Simulation summary

Within HSE06, WCo7 (space group Fm-3m, No. 225) is found to have a computed band gap of 0.00 eV.
Within PBEsol+D3(BJ), B6P (space group R-3m, No. 166) is found to have a volume of 8.5 Å³/atom.
Within PET-OMAD-S (machine-learned potential), Pd5SnPb (space group P4/mmm, No. 123) is found to have a volume of 17.5 Å³/atom.
Within revTPSS, Mg2Al (space group C2/c, No. 15) is found to have a formation energy of 0.04 eV/atom.
RbTlZn2P2 (space group P-3m1, No. 164) was studied in PBEsol, where its elastic constant C33 equals 55.24 GPa, its elastic constant C44 equals 19.01 GPa, its Poisson's ratio (Hill average) equals 0.243, its longitudinal speed of sound in a polycrystal equals 3.815 km/s, its transverse speed of sound in a polycrystal equals 2.222 km/s and its elastic Debye temperature equals 254.2 K.
Mg2Lu2O5 (space group P63/mmc) was studied in SCAN, where its onset of strong absorption (10 per μm) equals 4.949 eV, its reflectance at 589 nm equals 10.00 %, its refractive index at 589 nm equals 1.925, its extinction coefficient at 589 nm equals 0.000, its refractive index at 193 nm equals 2.184 and its extinction coefficient at 193 nm equals 0.587.
ScAl2Ga2N5 (space group Imm2, No. 44) was studied in PET-OMAD-S (machine-learned potential) (remark: without LO-TO splitting), where its highest zone-center phonon frequency equals 770 cm-1.
Within MACE-MPA-0 (machine-learned potential), La3Li3Bi4 (space group I-43d, No. 220) is found to have a bulk modulus of 41 GPa.
Within r²SCAN+SOC, MnBi2O6 (space group P-31m, No. 162) (at the lattice parameters of MgBi2O6) is found to have a density of states within about 0.2 eV of the Fermi level of 0.340 states/eV per atom, a largest spin moment on one atom of 2.983 μB and a largest orbital moment on one atom, in size of 0.019 μB.
PdNiSi2 (space group P21/m, No. 11) (pressurized to 6 GPa) was studied in PBEsol, where its volume equals 12.8 Å³/atom.
BeFe2O4 (space group Pnma, No. 62) was studied in r²SCAN, where its largest spin moment on one atom equals 4.090 μB.
Within r²SCAN, ScSn2TaO6 (space group P4/mmm) (remark: doubtful) is found to have a hole mass (harmonic mean over directions) of 0.432 m_e.
ScCo2Sn (space group P4/mmm) (P4/mmm order with 33% unlike pairs) was studied in r²SCAN (remark: doubtful), where its volume equals 15.2 Å³/atom. Experiment gives ScCo2Sn (Fm-3m) a volume of 14.81 Å³/atom (diffraction).
La2PtNi3 (space group R-3m, No. 166) was studied in vdW-DF-cx, where its density of states within about 0.2 eV of the Fermi level equals 0.580 states/eV per atom.
Li2Au2SeS (space group C2/m) (+0.5% biaxial strain in the (010) plane) was studied in HSE06 (remark: doubtful: two programs disagree under PBEsol), where its lattice constant a equals 10.67 Å, its lattice constant b equals 4.604 Å and its lattice constant c equals 11.76 Å.
Pd8AgAu (space group P2/m, No. 10) was studied in optB86b-vdW, where its density of states within about 0.2 eV of the Fermi level equals 1.766 states/eV per atom.
RbAlPH (space group P63mc, No. 186) was studied in LDA, where its formation energy equals -0.54 eV/atom.
Within r²SCAN+rVV10, Nb2GaCl6 (space group C2/m) is found to have a density of states within about 0.2 eV of the Fermi level of 0.088 states/eV per atom.
Ba6SSe3Te2 (space group C2/m, No. 12) was studied in r²SCAN, where its formation energy equals -2.28 eV/atom.
HfGeO4 (space group P-4m2, No. 115) was studied in r²SCAN, where its mean electron effective mass equals 0.29 m_e.
Within MACE-MPA-0 (machine-learned potential), Ti2V6SiGe3 (space group C2, No. 5) is found to have a lowest optical phonon at the zone centre (negative if imaginary) of 96.03 cm⁻¹.
Within v2-sregTM, Sr2FeTaO6 (space group P4/mmm, No. 123) is found to have a net magnetic moment of 0.41 μB/atom.
RbLiWO4 (space group P63) was studied in AM05 (remark: doubtful), where its hole mass (harmonic mean over directions) equals 4.870 m_e.
Within r²SCAN, CaCu2Sn2 (space group C2/m, No. 12) is found to have a volume of 21.1 Å³/atom.
Within PET-OMat-S+D3(BJ) (machine-learned potential), Sn3Si3N8 (space group C2, No. 5) (uniaxial strain ε = +0.5% along [001]) is found to have a volume of 12.2 Å³/atom.
Within r²SCAN, Pt2Ni2AgRu3 (space group I4mm) is found to have a density of 13.99 g/cm³, a mean distance to the nearest neighbour of 2.617 Å, a lattice constant a of 3.835 Å, a lattice constant c of 14.82 Å and a mean distance from the Ag site to its 12 nearest neighbours of 2.680 Å.
Within r²SCAN, CsKLaBiTe4 (space group P2/m, No. 10) is found to have a formation energy of -1.22 eV/atom.
Within HSE06, Ti2N2Se (space group P-3m1) is found to have a bulk modulus of 173 GPa.
Within PBEsol, TiGa7 (space group Fm-3m, No. 225) ((001)-plane biaxial strain: +1%) is found to have a density of states within about 0.2 eV of the Fermi level of 0.537 states/eV per atom, an energy relative to the unstrained cell of 1.296 meV/atom and a mean in-plane stress, positive in tension of 1.181 GPa.
Within r²SCAN, Hf2PdC (space group Cmcm, No. 63) is found to have a density of states within about 0.2 eV of the Fermi level of 0.518 states/eV per atom.
TiPd2 (space group I4/mmm, No. 139) (uniaxial strain ε = +1.5% along [100]) was studied in MEAM (force field), where its energy relative to the unstrained cell equals 0.614 meV/atom and its uniaxial stress, positive in tension equals 0.857 GPa.
YbRuO3 (space group Pnma) was studied in PBEsol, where its volume equals 11.0 Å³/atom.